Computed values

Calculations on Tb2O3 in P-3m1 with OFR2 yield a V/N of 13 Å³/atom. When Tb2O3 (C2/m) is measured, the volume is 14.19 Å³/atom (diffraction).

With PBEsol, we obtain for monoclinic Cu2ZnGeSTe3 in Cm a formation energy of -0.2 eV/atom.

Calculations on rhombohedral Cs4CdSc2Cl12 in R-3m with DD-r²SCANH yield a calculated band gap of 6.7 eV.

Calculations on monoclinic ordered PbS0.2Se0.8 in C2/m (+1% biaxial strain in the (001) plane) with GFN1-xTB (tight binding) yield a V/N of 26 Å³/atom.

Calculations on monoclinic AlZr5C6 in C2/m with r²SCAN yield a crystallographic density D_x of 6.059 g/cm^3, an average distance from each atom to its closest neighbor of 2.321 Å, a unit-cell parameter a of 5.725 Å, a length of lattice vector b of 9.891 Å, a c of 5.707 Å and a conventional unit cell angle β of 109.7 degrees.

With r²SCAN+D3(BJ), we obtain for tetragonal ordered InAs0.5P0.5 in P4/mmm (+2.25% shear strain between [001] and [110]) a DOS near E_F (about ±0.2 eV) of 0.544 states/eV per atom and an average v_F of 6.393 10⁵ m/s.

With r²SCAN, we obtain for cubic Au4CuIn in F-43m a formation energy of 0.1 eV/atom.

Calculations on Rb4Te3Se in Pm (-1.5% biaxial strain in the (001) plane) with r²SCAN yield a m_e* of 0.95 m_e.

Calculations on portlandite (CaH2O2) with RPA@r²SCAN yield a formation energy of -2.0 eV/atom. Experiment gives it a formation enthalpy of -985 kJ/mol, or -2.04 eV/atom (trigonal).

Calculations on monoclinic As4Se2S3 in C2/c with r²SCAN+rVV10 yield a strong-absorption onset (α = 10 μm⁻¹) of 1.745 eV, a R at 589 nm of 35.23 %, an index of refraction n for 589 nm light of 3.673, an index of refraction n for 193 nm light of 1.933 and an extinction coefficient at 193 nm of 1.786.

With r²SCAN, we obtain for tetragonal Zr2VMnGe2 in P-4m2 (remark: doubtful) an elastic stiffness coefficient c13 of 66.35 GPa, an elastic stiffness coefficient c33 of 258.7 GPa, an elastic stiffness coefficient c44 of 82.35 GPa, a maximum local spin moment of 3.357 μ_B, an orbital moment m_orb of the most strongly magnetic element of 0.009 μ_B and a Poisson's ratio (Voigt–Reuss–Hill average) of 0.250.

Calculations on Lu2CoCuO6 in R-3 with HSE06 yield a net magnetization of 0.2 μB/atom.

Calculations on SrRh4P3 in P4/mmm with MS1 (remark: doubtful: it includes the strain energy of another functional's geometry) yield a formation energy of -0.9 eV/atom.

With rev-vdW-DF2, we obtain for orthorhombic Ag4Co in Ibam (+1.5% uniaxial strain along [100]) a net magnetization of 0.3 μB/atom.

Calculations on TiFe6Ge4Si2 in P6/mmm (+3% uniaxial strain along [1-100]) with HSEsol yield a net magnetization of 0.0 μB/atom.

Calculations on tetragonal AgCo4 in I4/m with PBEsol+DMFT yield a calculated band gap of 0.0 eV.

With r²SCAN, we obtain for Sn4PbSiN2 in P2/m (remark: without LO-TO splitting) a top zone-centre optical mode of 436 1/cm.

With HSE03, we obtain for monoclinic C10H8I2N2Pt in C2/c a calculated direct band gap of 2.306 eV.

With MACE-MPA-0 (machine-learned potential), we obtain for tetragonal RhSn2 in I4/mcm (+2% biaxial strain in the (110) plane, other dimensions held) a strain-induced change in total energy of 11.92 meV atom⁻¹ and a mean in-plane normal stress in the tension-positive convention of 4.457 GPa.

With r²SCAN, we obtain for monoclinic In4Pd6SnPb in C2/m (-0.5% biaxial strain in the (100) plane) a unit-cell parameter a of 14.03 Å, a length of lattice vector b of 4.623 Å, a c of 8.136 Å, a crystallographic density D_x of 10.89 g/cm^3, an average distance from each atom to its closest neighbor of 2.789 Å and a minimum first-shell distance around Pd of 2.740 Å.

Calculations on monoclinic ordered GeSe0.25Te0.75 in Cm with PET-OMAD-S (machine-learned potential) yield a formation energy of -0.1 eV/atom.

With PBEsol+DMFT, we obtain for tetragonal TbMnSb2 in P4/nmm a long-time d-shell moment in the paramagnet (maximum over sites) of 3.407 μ_B and a largest instantaneous d-electron local moment of 3.575 μ_B.

With LDA, we obtain for C5Cl3MnO5Sn in P21/c (+2% biaxial strain in the (001) plane, other dimensions held) a m_e* of 1.73 m_e.

With PET-OMat-S (machine-learned potential), we obtain for AgTmS2 in R-3m a V/N of 21 Å³/atom.

With r²SCAN, we obtain for tetragonal K2LiScBr6 in I4/m (+1.5% biaxial strain in the (001) plane, other dimensions held) a calculated direct band gap of 3.535 eV.

With rVV10, we obtain for triclinic C7H6FN3O4S2 in P1 (+2.4% biaxial strain in the (001) plane, other dimensions held) a strain-induced change in total energy of 1.265 meV atom⁻¹ and a mean in-plane normal stress in the tension-positive convention of 0.637 GPa.

Calculations on monoclinic PtAuO2 in P2/m with r²SCAN yield a DOS near E_F (about ±0.2 eV) of 0.346 states/eV per atom.

Calculations on V2Pt2Se5Te3 in P3m1 (spins alternating (0001) planes) with r²SCAN+D3(BJ) yield a DOS near E_F (about ±0.4 eV) of 0.506 states/eV per atom and a maximum local spin moment of 1.718 μ_B.

With mBJ, we obtain for pyrochlore In2Si2O7 (at 5 GPa) a calculated band gap of 4.3 eV.

With HSE06, we obtain for cubic Fe13Ge3 in Pm-3m (-3% uniaxial strain along [111]) a net magnetization of 2.3 μB/atom.

With LDA, we obtain for monoclinic HfNbS4 in C2/m a DOS near E_F (about ±0.2 eV) of 0.418 states/eV per atom.

With r²SCAN, we obtain for tetragonal Mg6SnAl in P4/mmm (on the lattice of Mg6GaAl) a calculated band gap of 0.0 eV.